Crystal  Symmetry  Case  experiment  Theory  Cell volume per atom [Å³ per atom]
orthorhombic WAlO4  #65  no spin  WAlO4 (C2/m): volume 9.78 Å³/atom (diffraction)  r2SCAN  9.9
monoclinic Nb2SnO5  #7  -  -  r²SCAN+rVV10  13.9
monoclinic Au4NiS3  #15  -  -  r2SCAN  20.9
tetragonal Sc2SrO2  #123  -  -  r2SCAN  20.7
orthorhombic Fe2HfSi2  #57  -  -  r2SCAN  13.2
trigonal CuSrSb2O5  #147  -  -  r2SCAN  15.4
CuSiO3  P-1  -  CuSiO3 (R-3): volume 15.50 Å³/atom (diffraction)  r²SCAN+U+rVV10  11.0
triclinic RuPtCu2O5  #2  -  -  r2SCAN  11.3
CaBe5P4  P2/m  -  -  r2SCAN  14.6
W6Fe7  R-3m  -  -  r²SCAN+rVV10  13.1
CsKCoH3  Pnnm  -  -  r2SCAN  24.0
tetragonal Ni2Fe4Y3Ge6  #139  -  -  r2SCAN  16.4
monoclinic VMgBaF6  #15  -  -  r²SCAN+U  13.5
rhombohedral MgBaAsF  #166  -  -  r²SCAN+rVV10  24.0
monoclinic TiHf2Li4S6  #11  no spin  -  r2SCAN  16.4
monoclinic Mn3CoY2O8  #6  -  -  r2SCAN  12.5
monoclinic NiCrSi2  #4  -  -  r2SCAN  11.4
hexagonal TiNd3Sb5  #193  -  volume 26.08 Å³/atom (295 K, diffraction)  r²SCAN+rVV10  26.6
orthorhombic Co2BaO3  #43  -  -  r²SCANh  14.6
monoclinic Be7Mg3H20  #4  -  -  r²SCANh  8.6
orthorhombic Ge3Si  #51  -  -  r2SCAN  22.1
trigonal Cd3TeO5  #152  -  -  r²SCAN+rVV10  14.2
Mn2FeGa7N10  P-4m2  -  -  PBEsol  10.8
orthorhombic Ni3FeSi2  #26  -  -  r2SCAN  10.8